DFT results

compound & symmetry & case & functional & volume [Å³ per atom] & measured \\
\hline
O3 Sr1 Zr1 & Cmcm & - & rigid-ion Morse (force field) & 14 & O3 Sr1 Zr1 (Pnma): volume 13.79 Å³/atom (diffraction) \\
Hf1 S1 Se1 & P3m1 & +4.5% [0001] uniaxial strain & DFT-LDA & 23 & - \\
CuAu-ordered Ga2AsP & P-4m2 & +2% biaxial strain in the (001) plane & DFT (PBEsol) & 22 & - \\
ordered Mg0.75Zn0.25O & Pm-3m & - & PET-OMat-S (machine-learned potential) & 10 & - \\